Calculated properties

Within r2SCAN, tetragonal CuTi$_{2}$Si$_{2}$ [P4/mbm] is found to have a volume of 14.2 Å³ per atom. Within r2SCAN+rVV10, triclinic RhTe$_{7}$Se$_{32}$ [P1] is found to have a volume of 30.1 Å³ per atom. Within r2SCAN, monoclinic Ga$_{2}$Se$_{3}$ [C2/c] is found to have a volume of 26.2 Å³ per atom. When Ga2Se3 (Cc) is measured, the volume is 24.56 Å³/atom (diffraction). Within r2SCAN+rVV10, orthorhombic HfSbTe [Immm] is found to have a volume of 25.1 Å³ per atom. Within r2SCAN, kesterite CuLi$_{2}$PS$_{4}$ is found to have a volume of 18.6 Å³ per atom. trigonal GaNi$_{2}$Ba$_{2}$ [P$\bar{3}$m1] was studied in r2SCAN+rVV10, where its volume equals 28.3 Å³ per atom. Within r2SCAN+rVV10, tetragonal In$_{5}$LiTe$_{8}$ [P$\bar{4}$2m] is found to have a volume of 34.9 Å³ per atom. Within r2SCAN, monoclinic IrBiO$_{4}$ [P2$_{1}$/c] is found to have a volume of 12.6 Å³ per atom. Within r2SCAN+rVV10, Sr5V3O12F [P63/m] is found to have a volume of 15.1 Å³ per atom. Within r2SCAN, orthorhombic Mg$_{2}$BaF$_{6}$ [Pnma] is found to have a volume of 13.7 Å³ per atom. Cd11Zn4AuTe16 [I-42m] was studied in r2SCAN+rVV10, where its volume equals 32.5 Å³ per atom. Tb4Ru3Cu [P4/mmm] was studied in r2SCAN, where its volume equals 19.7 Å³ per atom. tetragonal AlPt$_{12}$Cr$_{3}$ [P4/mmm] was studied in r2SCAN, where its volume equals 14.8 Å³ per atom. rhombohedral CdSiF$_{6}$ [R$\bar{3}$] was studied in r2SCAN, where its volume equals 12.3 Å³ per atom. Cr2AlC MAX phase [P63/mmc] was studied in LDA, where its volume equals 10.5 Å³ per atom. Within r2SCAN, triclinic WAlGa$_{14}$O$_{24}$ [P1] is found to have a volume of 10.6 Å³ per atom. Sr3TaO6 [P21/c] was studied in r2SCAN+rVV10, where its volume equals 15.1 Å³ per atom. rhombohedral Sb$_{8}$Te$_{9}$ [R$\bar{3}$m] was studied in r2SCAN, where its volume equals 33.8 Å³ per atom. Experimentally, Sb8Te9 (R-3m) has a volume of 31.85 Å³/atom (293 K, diffraction). monoclinic Ba$_{3}$In$_{2}$P$_{4}$O$_{16}$ [P2$_{1}$/c] was studied in HSE06, where its volume equals 14.5 Å³ per atom. Within r2SCAN, monoclinic Y$_{2}$Si$_{4}$CN$_{6}$ [P2$_{1}$/c] is found to have a volume of 11.7 Å³ per atom. Within r2SCAN, Mg3PuN4 [P2/c] is found to have a volume of 11.3 Å³ per atom. Within HSE06+D3, ZnNiC8O8N12H20Cl4 [P-1] (no spin) is found to have a volume of 10.3 Å³ per atom. Within r2SCAN, Zr8V15O52(AsO4) [R3] is found to have a volume of 17.5 Å³ per atom. LaMgNi2 [Pmma] was studied in PBEsol, where its volume equals 18.9 Å³ per atom. orthorhombic YSeCl [Pmmn] was studied in r2SCAN, where its volume equals 29.8 Å³ per atom. Within r2SCAN, monoclinic Pd$_{2}$Ca$_{2}$Sb [C2/c] is found to have a volume of 22.5 Å³ per atom. Within r2SCAN, double perovskite MoCrSr$_{2}$O$_{6}$ [Fm$\bar{3}$m] is found to have a volume of 11.9 Å³ per atom. Within r2SCAN+rVV10, triclinic TcIn$_{15}$Se$_{16}$S$_{8}$ [P1] is found to have a volume of 32.4 Å³ per atom. Within PBEsol, CsCl-type AlNi is found to have a volume of 11.7 Å³ per atom. When it is measured, the volume is 11.96 Å³/atom (diffraction). Within r2SCAN, orthorhombic Ti$_{4}$CN [Imma] is found to have a volume of 12.8 Å³ per atom. monoclinic PbCaK$_{2}$O$_{4}$ [P2/c] was studied in r2SCAN+rVV10, where its volume equals 15.5 Å³ per atom. Within r2SCANh, antiperovskite TlCa$_{3}$N is found to have a volume of 23.8 Å³ per atom.